1. Hf2Ta2C3 (C2/m), interstitial P: r2SCAN binding energy E_b of one inserted P atom -0.09 eV, ΔV_rel(P_i) 11.0 Å³, change in the cell's net magnetic moment due to a single phosphorus interstitial 0.00 Bohr magnetons
2. MgZnS2 (Pmn21): HSE06 calculated minimum direct energy gap 3.89 eV
3. TbCrO3 (Pnma): HSE06 (remark: 4f levels left out) calculated minimum direct energy gap 4.50 eV; vs expt.: optical gap 3.27 eV (from a Tauc plot for a direct gap, at an unstated temperature, by diffuse reflectance, on a powder)
4. orthorhombic Ag₇BiCr₈Zr₈S₃₂ (Fmm2): r2SCAN theoretical density 4.45 g/cc, decomposition energy ΔE_d (compound minus competing phases) 41 meV per atom, cohesive energy E_c 4.55 eV/atom, density of states at the Fermi energy 0.20 per eV per atom
5. orthorhombic La₂SnAs (Cmcm), (111) surface: r2SCAN non-dissociative H₂ adsorption energy with the r2SCAN functional -0.17 eV
6. monoclinic Li₆Bi₂O₇ (P2₁/c): r2SCAN theoretical density 5.46 g/cc, cohesive energy E_c 3.95 eV/atom, density of states at the Fermi energy 0.02 per eV per atom
7. monoclinic As₂O₃ (P2₁): r2SCAN+rVV10 theoretical density 4.14 g/cc, decomposition energy ΔE_d (compound minus competing phases) 8 meV per atom, cohesive energy E_c 4.22 eV/atom; vs expt.: As2O3 (phase not stated): density 3860 kg/m³ (293 K), cohesive energy 4.16 eV per atom (heats of formation)
8. BaPdBi (Pnma), (210) surface: PBEsol surface energy σ 0.62 J/m2